First-principles data

Task: estimate the RPBE result for Al4SiC4 (space group Pnma) (compare: mixture).
Answer: band gap in RPBE 1.23 eV
In experiments on Al4SiC4 (hexagonal wurtzite-type Al4SiC4, P63mc), the band gap is 2.5 eV (phase modulated spectroscopic ellipsometry).

Task: estimate the RPBE result for Ga2GeSe (space group I-42d, tetragonal) (compare: mixture).
Answer: band gap in RPBE 0.00 eV